SrPbMgH₆ [#156]
functional: WC
calculated band gap: 1.33 eV

C6H10N4O [P-1], at 1 GPa
functional: HSE06+D3
calculated band gap: 5.06 eV

alpha-O [#12], biaxially strained by -4.5% in the (100) plane
functional: HSE06+D3(BJ)
calculated band gap: 3.91 eV

LiYbCd [#187]
functional: PBEsol
remark: 4f levels left out
calculated band gap: 0.00 eV

B1 TlCl, under biaxial strain of +2% in the (110) plane, other dimensions fixed
functional: HSE06
calculated band gap: 3.43 eV
measured: unstrained TlCl (cubic, Pm-3m): band gap 3.2 eV

HfPtS₂Se₂ [#8]
functional: HSE06
calculated band gap: 0.93 eV

SrBi₂TiO₆ [#146]
functional: DD-r2SCANH
calculated band gap: 4.29 eV

Na₂PbI₄ [#10]
functional: SCAN+rVV10
calculated band gap: 2.74 eV

MoMg₆ [#225]
functional: AM05
calculated band gap: 0.00 eV

C8H6Se2 [P21/c], at 3 GPa
functional: HSE06+D3(BJ)
calculated band gap: 2.90 eV

BaAg2PbSSe3 [Cm], on the lattice of BaAg2GeSSe3
functional: HSE06
calculated band gap: 0.00 eV

BaMg2Ag3 [P4/mmm]
functional: r2SCAN
calculated band gap: 0.00 eV

rock-salt YN, uniaxially strained by +1% along [001]
functional: HSE06
calculated band gap: 1.07 eV
measured: unstrained YN (Fm-3m): band gap 1.5 eV

GaAlAs2 [P3m1]
functional: LDA
calculated band gap: 0.72 eV

Ca₂AlNbO₆ [#225]
functional: DSH
calculated band gap: 5.68 eV

YGa₂Sb [#123]
functional: PBEsol
calculated band gap: 0.00 eV

Ba₅Sr₃Ca₂Zn₂ [#107], I4mm-ordered, unlike-pair fraction 47%
functional: HSE06
calculated band gap: 0.00 eV

ZnInGaO₄ [#74]
functional: evGW0@r2SCAN
calculated band gap: 3.59 eV
measured: ZnInGaO4 (R-3m): band gap 3.5 eV (single crystal)

Zr8Zn4InGa3 [Immm]
functional: MS0
calculated band gap: 0.00 eV

InAl₂BAs₄ [#8]
functional: r2SCAN
calculated band gap: 0.28 eV

PbHg₂S₃ [#156]
functional: MS0
calculated band gap: 0.63 eV

YTaN₂O [#99]
functional: rSCAN
calculated band gap: 1.46 eV
measured: YTaN2O (alloy, Pnma): band gap 2.1 eV (diffuse reflectance)

Sr₂Ca₂SiGe [#74], under biaxial strain of +3% in the (001) plane, other dimensions fixed
functional: HSE06
calculated band gap: 0.97 eV

Ag₃NO₃Se [#161], uniaxially strained by +1.5% along [1-100]
functional: M06-SX
calculated band gap: 2.17 eV

CsZn₄N₂As [#123]
functional: optPBE-vdW
calculated band gap: 0.00 eV

Hf2TaC2N [Imm2]
functional: MS-PBEl
calculated band gap: 0.00 eV

MoP₂ [#36]
functional: HISS
calculated band gap: 0.00 eV
measured: band gap 0 eV (orthorhombic Cmc21, metallic, no gap)

mu-phase Ta₆Ni₇
functional: HSEsol
calculated band gap: 0.00 eV

Au₂Bi₃ [#194]
functional: mBEEF
calculated band gap: 0.00 eV

Mo2CrSi6 [C222]
functional: HSE06
calculated band gap: 0.59 eV

PuGe [#62], biaxially strained by +1% in the (100) plane
functional: HSE12
calculated band gap: 0.00 eV

MgSn₂I₆ [#12]
functional: HSE06
calculated band gap: 2.70 eV